Computed values

According to M06-SX, MgYPdRh (#216) has a Fermi velocity averaged over the Fermi surface of 6.769 10⁵ m/s.
At the SOGGA level, AgAu$_5$Cd$_2$ (#139) shows a formation energy of -0.1 eV atom⁻¹.
According to HISS, In$_5$PAs$_2$Sb$_2$ (#12) has an average DOS within approximately ±0.2 eV of the Fermi level of 0.339 states/eV per atom.
At the r2SCAN+SOC level, La4N2Se3 (C2/c) shows a formation energy of -2.1 eV atom⁻¹.
At the hybrid DFT (HSE06) level, NaLi$_2$V$_3$O$_6$ (#8) shows a formation energy of -2.4 eV atom⁻¹.
According to DFT (LDA), lithium arsenide (#223) has a cell volume per atom of 14 Å3/atom. Experimentally, Li3As (P63/mmc) has a volume of 16.27 Å³/atom (diffraction).
According to hybrid DFT (HSE06), MoNiGa (#107) has a Debye temperature (elastic) of 420.8 K.
At the vdW-DF3-opt1 level, ScAgGa (#187) shows an average DOS within approximately ±0.2 eV of the Fermi level of 0.720 states/eV per atom and a Fermi velocity averaged over the Fermi surface of 4.234 10⁵ m/s.
According to DFT (LDA), HfPt$_2$Ga (#194) has a calculated E$_{gap}$ of 0.0 eV.
According to DFT (PBEsol), rock salt cesium fluoride (#225) (+1.5% biaxial strain in the (001) plane) has an electron effective mass m* of 0.41 mₑ.
According to PET-OMat-S (machine-learned potential), NaCl-type zinc telluride (remark: without LO-TO splitting) has a highest-frequency Γ mode without LO–TO splitting of 42 cm⁻¹. When ZnTe (zinc blende, F-43m) is measured, the highest zone-centre phonon is 177 cm⁻¹ (single crystal, 300 K, off-resonance Raman).
At the DFT (r2SCAN) level, HgZn$_3$Se$_3$Te (#156) shows a cell volume per atom of 26 Å3/atom.
At the DFT (PBEsol) level, In5NAs3Sb (R3m) (at 2 GPa) shows a lowest zone-center optical phonon frequency (negative if imaginary) of 23.99 cm⁻¹.
According to SCAN, hexagonal vanadium disilicide (+2% biaxial strain in the (11-20) plane) has an average DOS within approximately ±0.2 eV of the Fermi level of 0.566 states/eV per atom, a strain-induced change in total energy of 14.79 meV per atom and a mean in-plane normal stress in the tension-positive convention of 8.965 GPa.
According to DFT (PBEsol), Cu$_4$SnGeS$_6$ (#8) has a formation energy of -0.4 eV atom⁻¹.
At the hybrid DFT (HSE06) level, In$_5$Sn (#12) shows a formation energy of 0.0 eV atom⁻¹.
At the DFT (PBEsol) level, DyMn$_2$GeSi (#107) shows a total magnetic moment per atom of 1.7 μB per atom.
At the PET-MAD-S 1.6 (machine-learned potential) level, Pd$_2$Cd$_5$Au (#65) shows a formation energy of -0.3 eV atom⁻¹.
According to PET-OMat-S+D3(BJ) (machine-learned potential), BaSr$_2$ZnSi$_2$O$_8$ (#164) (-1.5% biaxial strain in the (11-20) plane) has a strain-induced change in total energy of 4.168 meV per atom and a mean in-plane normal stress in the tension-positive convention of -3.448 GPa.
According to DFT (PBEsol), MnIr$_5$ (#65) has a longitudinal sound velocity v$_l$ (polycrystalline) of 5.567 km s⁻¹, a polycrystalline shear wave velocity of 3.292 km s⁻¹ and a Debye temperature (elastic) of 454.5 K.
At the DFT (PBEsol) level, MgZrZnSn (#47) shows a lowest zone-center optical phonon frequency (negative if imaginary) of 116.4 cm⁻¹, an electron-phonon coupling constant λ of 0.205 and an electron mean free path λ (300 K) of 15.29 nm.
According to DFT (r2SCAN), Mg$_2$Cd$_3$SSe$_4$ (#44) has an electron effective mass m* of 0.17 mₑ.
According to HSE06+BSE, InAl$_3$N$_4$ (#6) (+2% biaxial strain in the (010) plane) has a refractive index n at 589 nm with electron-hole interaction of 2.376.
At the DFT (r2SCAN) level, Ga$_2$NAs (#156) (+1% biaxial strain in the (0001) plane, other dimensions held) shows an average nearest-neighbour interatomic distance of 2.102 Å, a shortest center-to-vertex distance in the As coordination polyhedron of 2.346 Å and a distance from arsenic to the furthest atom in its first coordination sphere of 2.460 Å.